Computed values

[r2SCAN+rVV10] tetragonal Y-Ru-Pt compound Y3Ru2Pt [P4/mmm]: cell volume per atom = 19.8 Å^3/atom
[MACE-MPA-0+D3(BJ) (machine-learned potential)] cubic Mg3NSb [Pm-3m]: cell volume per atom = 16.0 Å^3/atom
[hybrid DFT (HSE06)] monoclinic zinc silicon phosphide (ZnSiP2) [Cm]: cell volume per atom = 19.2 Å^3/atom
[PET-OMAD-S (machine-learned potential)] orthorhombic Ta-Ag-Pd compound Ta6AgPd3 [Amm2]: cell volume per atom = 16.6 Å^3/atom
[LAK] orthorhombic AlB2N3 [Imm2]: cell volume per atom = 7.3 Å^3/atom
[DFT (LDA)] tetragonal sodium silver fluoride NaAgF4 [I4/mcm]: cell volume per atom = 12.2 Å^3/atom [experimental value: volume 13.50 Å³/atom (diffraction)]
[DFT-PBEsol] rhombohedral ordered SnS0.5Se0.5 [R-3m]: cell volume per atom = 24.9 Å^3/atom
[hybrid DFT (HSE06)] CsKLi2ZrSe4 [P2]: cell volume per atom = 31.4 Å^3/atom